| Compound | Symmetry | expt. | Functional | Static relative permittivity |
|---|---|---|---|---|
| PtP₂O₇ | P1̄, triclinic | - | r²SCAN | 6.2 |
| NaPdPS₄ | I4/mcm, tetragonal | - | r²SCAN | 8.1 |
| BaFe2F8 | C2 | - | r2SCAN+U and HSE06 | 9.0 |
| La₂MoO₆ | I4₁/acd, tetragonal | - | r²SCAN | 14.9 |
| ZnGa₂TeS₃ | P1, triclinic | - | r²SCAN | 9.6 |
| Rb₂CdO₂ | Pbcn, orthorhombic | - | r²SCAN | 10.2 |
| Bi₂SnTe₄ | R3̄m, rhombohedral | - | r2SCAN and r2SCAN+rVV10 | 121.0 |
| takedaite (Ca₃(BO₃)₂) | - | - | r²SCAN | 10.2 |
| chalcopyrite AgInS₂ | - | - | r²SCAN | 9.7 |
| La₂MgO₂Se₂ | P4̄m2, tetragonal | - | r²SCAN | 16.0 |
| Bi₄FeAl₇O₁₈ | P2, monoclinic | - | r2SCAN+U and HSE06 | 13.2 |
| half-Heusler ScPtSb | - | - | r²SCAN | 18.7 |
| blossite (Cu₂V₂O₇) | - | - | PBEsol+U | 14.2 |
| Bi₃SbS₆ | P2₁/m, monoclinic | - | r2SCAN and r2SCAN+rVV10 | 68.4 |
| CsGdS₂ | P6₃/mmc, hexagonal | - | r2SCAN+rVV10 and HSE06 | 11.4 |
| ordered Sr₁.₂₅Ca₀.₇₅Si | Pm, monoclinic | - | r²SCAN | 24.9 |
| Ga₂Cr₄O₉ | P3̄c1, trigonal | - | r2SCAN+U and HSE06 | 11.3 |
| B3 AlP | - | static permittivity 9.83 | r²SCAN | 9.5 |
| Sr₂MoO₅ | P1, triclinic | - | r²SCAN | 9.4 |
| BaFe₂O₄ | Cmc2₁, orthorhombic | - | r2SCAN+U and HSE06 | 11.1 |
| MgB2C2 | Pnnm | - | r²SCAN | 12.0 |
| ZnGa₂SiAs₄ | I4̄2m, tetragonal | - | r²SCAN | 13.2 |
| AuInS₂ | Ibam, orthorhombic | - | r2SCAN and r2SCAN+rVV10 | 8.5 |
| ScVO₂(SeO₃)₂ | P2₁/c, monoclinic | - | r²SCAN | 8.8 |
| Y2NiTiO6 | P21/c | - | r2SCAN+U and HSE06 | 22.5 |
| GaSe2 | P-1 | - | r2SCAN and r2SCAN+rVV10 | 9.4 |
| SrVHO₂ | P4/mmm, tetragonal | - | r2SCAN and HSE06 | 20.8 |
| MgAl₂Cl₈ | C2/c, monoclinic | - | r2SCAN and r2SCAN+rVV10 | 4.0 |
| HgBeSe₂ | Pna2₁, orthorhombic | - | r²SCAN | 14.0 |
| malayaite (CaSnSiO₅) | - | static permittivity 11.4 (polycrystal, microwave dielectric measurement) | r²SCAN | 18.3 |
| La₃AlTe₆ | Cmc2₁, orthorhombic | - | r2SCAN and r2SCAN+rVV10 | 13.6 |
| Cs₂S₂O₈ | P2₁/c, monoclinic | - | r²SCAN | 5.5 |